Formula & Symmetry & Case & Theory & Remark & Calculated electronic band gap [eV] & measured \\
\hline
SbAs5S3Se6 & Cm & +3% uniaxial strain along [100], other dimensions held & HSE06+D3(BJ) & - & 0.94 & - \\
PtCu$_3$ & Pmm2 & - & revTPSS & - & 0.00 & PtCu3 (disordered fcc (A1), Fm-3m): band gap 0 eV (metallic, no gap) \\
CaF2 & P63/mmc & at 12 GPa & DFT-PBEsol & - & 6.37 & CaF2 (Fm-3m) at ambient pressure: band gap 12.0 eV (298 K) \\
titanium tritelluride (TiTe$_3$) & P4/mmm & -2% (110) biaxial strain & DFT-HSE06 & - & 0.00 & - \\
In$_7$As$_3$Bi$_4$ & R3m & - & DFT-r2SCAN & - & 0.00 & - \\
V2Al & I4/mmm & on the lattice of Nb2Al & DFT-HSE06 & - & 0.00 & - \\
Zn4SSe3 & Amm2 & -1.5% uniaxial strain along [010], other dimensions held & DFT-HSE06 & - & 2.57 & - \\
BaNiCl$_6$ & R-3m & - & DFT-HSE06 & - & 1.14 & - \\
Cu$_4$O$_3$ & I4$_1$/amd & +1.5% uniaxial strain parallel to [100] & DFT-HSE06 & doubtful & 1.79 & Cu4O3 (paramelaconite, I41/amd): optical gap 1.75 eV (298 K, approximate, sputtered film, direct allowed transition assumed, Tauc plot) \\
Pd3PtNi6 & Cm & Cm order with 36% unlike pairs & DFT-HSE06 & - & 0.00 & - \\
C$_4$H$_{10}$Cl$_2$N$_{10}$Zn & C2/c & +3.6% (001) biaxial strain & MS1 & - & 4.80 & - \\
Zr12ScAl5N6 & P-62m & - & DFT-r2SCAN & - & 0.00 & - \\
CuZnAs & P6$_3$mc & -1.5% (11-20) biaxial strain & DFT (LDA) & - & 0.00 & - \\
NiCuAl$_2$ & P4/mmm & - & WC & - & 0.00 & - \\
CaPb3Ge2O8 & C2 & +1% uniaxial strain along [010] & DD-r2SCANH & - & 4.81 & - \\
Al$_3$BAs$_3$Sb & Amm2 & - & DD-RSH-CAM & - & 1.34 & - \\
TlHBr2 & I4/mcm & - & DFT-HSE06 & - & 3.46 & - \\
WTiS4 & P-6m2 & - & HSE12s & - & 0.00 & - \\
In4Ga2AlAs7 & C2 & -0.8% biaxial strain in the (001) plane & DFT-r2SCAN & - & 0.66 & - \\
LaNiO$_3$ & R-3c & - & DFT-PBEsol & - & 0.00 & band gap 0 eV (a metal, no gap) \\
Sc$_2$Ti$_6$N & Fm-3m & +1.5% uniaxial strain parallel to [001] & revTPSS & - & 0.00 & - \\
Mg$_3$Cu$_3$As$_4$ & P-43m & - & DFT-r2SCAN & - & 0.00 & - \\
Bi$_2$S$_2$Te & I4/mmm & - & SCAN+rVV10 & - & 0.00 & - \\
Na$_2$MnSiSe$_4$ & P-4 & - & HSE12 & - & 3.31 & - \\
AuNi2InSn4 & P-3m1 & +0.5% biaxial strain in the (11-20) plane & HSE12 & - & 0.00 & - \\
YTaN2O & Pmc21 & - & DFT-r2SCAN & - & 2.81 & YTaN2O (alloy, Pnma): band gap 2.1 eV (diffuse reflectance) \\
ordered AlSb$_{0.5}$P$_{0.5}$ & I-42d & at 2 GPa & DFT-PBEsol & - & 0.66 & - \\
fluorite-type silica & Fm-3m & - & DD-PBE0 & - & 4.39 & SiO2 (phase not stated): band gap 9.0 eV (indirect) \\
chromium(II) sulfide (CrS) & P6$_3$/mmc & +2.4% (0001) biaxial strain & DFT-PBEsol & - & 0.00 & - \\
LaNiRuAl2 & P4/nmm & - & DFT-PBEsol & - & 0.00 & - \\
zinc diphosphide (ZnP$_2$) & Pna2$_1$ & at 20 GPa & M05-2X & - & 3.99 & ZnP2 (P41212) at ambient pressure: band gap 2.21 eV (optical spectra) \\
BaYLiSSe$_2$ & Cmcm & - & DFT-PBEsol & - & 1.36 & - \\